Computed values

hafnium trisulfide (space group Cmcm), valence-band holes by r2SCAN + spin-orbit coupling (remark: The undoped crystal's own electrons and holes change the coefficient by 10 μV/K or more up to 10¹⁸ per cm³ at 900 K, and the second set's often at heavier doping and lower temperature too. Those values hang on the gap, and on giving electrons and holes the same relaxation time. r2SCAN usually makes a gap too narrow. HSE06 gives these bands a gap of 1.79 eV) => largest ratio of power factor to scattering time at 300 K 8.3 ×10¹⁰ W/(m K² s), largest ratio of power factor to scattering time at 600 K 27 ×10¹⁰ W/(m K² s), largest ratio of power factor to scattering time at 900 K 44 ×10¹⁰ W/(m K² s)
A-type praseodymium(III) oxide (space group P-3m1), electrons in the conduction band by HSE06 => thermoelectric power at 300 K and a carrier density of 1e+18 cm⁻³ -518 uV/K, thermoelectric power at 300 K and a carrier density of 1e+19 cm⁻³ -321 uV/K, thermoelectric power at 300 K and a carrier density of 1e+20 cm⁻³ -142 uV/K, thermoelectric power at 300 K and a carrier density of 1e+21 cm⁻³ -56 uV/K
niobium tetrachloride (space group C2/m), 600 K by r2SCAN+rVV10 => median mean free path Λ of thermal energy carriers 5.2 nm, thermal-conductivity-weighted median phonon group velocity 2.3 km/s, median relaxation time τ of the heat carriers 1.9 ps
Na1 Nb1 Se2 (space group P6$_3$/mmc) by r2SCAN => electron Fröhlich coupling constant 0.226, e⁻ polaron binding energy 5.5 meV, electron polaron effective mass 0.61 m_e, Frohlich coupling strength for holes 0.253, binding energy of the hole polaron 6.2 meV, hole effective mass including the polaron correction 0.75 m_e
Na2W4O13 (space group C2/m), electrons by HSE06 + spin-orbit coupling => thermoelectric power at 300 K and a carrier density of 1e+18 cm⁻³ -554 uV/K, thermoelectric power at 300 K and a carrier density of 1e+19 cm⁻³ -356 uV/K, thermoelectric power at 300 K and a carrier density of 1e+20 cm⁻³ -161 uV/K, thermoelectric power at 300 K and a carrier density of 1e+21 cm⁻³ -24 uV/K
Be1 Cr1 S7 Sm3 (space group P6$_3$) by r2SCAN => root-mean-square displacement of Sm along one axis at 0 K 0.036 Å, root-mean-square displacement of Be along one axis at 0 K 0.069 Å, root-mean-square displacement of Cr along one axis at 0 K 0.041 Å, root-mean-square displacement of S along one axis at 0 K 0.050 Å
Ca1 Sb1 Sr1 (space group I4/mmm) by r2SCAN+rVV10 => frequency of the highest phonon mode 235 cm^-1, highest LO phonon frequency at Γ 221 cm^-1, ⟨ω$_{ph}$⟩ 116 cm^-1, Debye temperature from the mean phonon frequency 222 K, maximum phonon gap 0 cm^-1, zero-point vibrational energy (ZPVE) 21.5 meV/atom
HfTe5 (space group Cm) by r2SCAN+rVV10 (remark: has imaginary modes) => most negative vibrational frequency of the lattice -18 cm^-1, frequency of the highest phonon mode 186 cm^-1, highest LO phonon frequency at Γ 186 cm^-1
hexagonal zinc indium sulfide (space group P-3m1) by r2SCAN and r2SCAN+rVV10 => electronic dielectric constant 6.10, ionic dielectric constant 4.41, index of refraction (n) 2.47, Δn 0.053, sub-gap reflectivity R 0.180, electronic contribution to the polarizability 24.3 Å³ per formula unit [experiment: ZnIn2S4 (R3m): refractive index = 2.5 (single crystal, at 480 nm, interference fringes at 10 micrometre wavelength); ZnIn2S4 (layered): electronic permittivity = 6 (in the basal plane, 300 K, infrared)]
MgBeS2 (space group I-42d) by r2SCAN => wavenumber ν̃ of the most intense IR line 520 cm^-1, highest infrared intensity among the vibrational modes 657 km/mol, total IR intensity 2108 km/mol, frequency of the highest polar LO mode 590 cm^-1
Cu2 Hg1 S3 Se1 Sn1 (space group Cm), valence-band holes by HSE06 + spin-orbit coupling => thermoelectric power at 600 K and a carrier density of 1e+18 cm⁻³ 636 uV/K, thermoelectric power at 600 K and a carrier density of 1e+19 cm⁻³ 455 uV/K, thermoelectric power at 600 K and a carrier density of 1e+20 cm⁻³ 266 uV/K, thermoelectric power at 600 K and a carrier density of 1e+21 cm⁻³ 110 uV/K
Lu2MgGe2 (space group P4/mbm) by HSE06 + spin-orbit coupling => intrinsic Seebeck coefficient at 300 K 3 uV/K, intrinsic Seebeck coefficient at 600 K 6 uV/K, intrinsic Seebeck coefficient at 900 K 7 uV/K
Al1 In1 O5 Sr2 (space group Cmc2$_1$) by r2SCAN => specific heat c$_v$ at 298 K 0.449 J/g·K
Bi2 O4 Sr1 (space group I4$_1$) by r2SCAN => strontium phonon band centre 112 cm^-1, bismuth phonon band centre 110 cm^-1, oxygen phonon band centre 339 cm^-1
As2 Cl9 Cs3 (space group P-3m1) by r2SCAN+rVV10 => vib. free energy (50 K) 22 meV/atom, vib. free energy (100 K) 15 meV/atom, vib. free energy (200 K) -13 meV/atom, vib. free energy (298 K) -51 meV/atom, vib. free energy (600 K) -214 meV/atom, vib. free energy (1000 K) -490 meV/atom
Na3BO3 (space group P21/c), holes by r2SCAN + spin-orbit coupling (remark: The holes are so heavy that they may hop rather than move in bands, which the calculation assumes) => thermoelectric power at 600 K and a carrier density of 1e+18 cm⁻³ 838 uV/K, thermoelectric power at 600 K and a carrier density of 1e+19 cm⁻³ 640 uV/K, thermoelectric power at 600 K and a carrier density of 1e+20 cm⁻³ 442 uV/K, thermoelectric power at 600 K and a carrier density of 1e+21 cm⁻³ 244 uV/K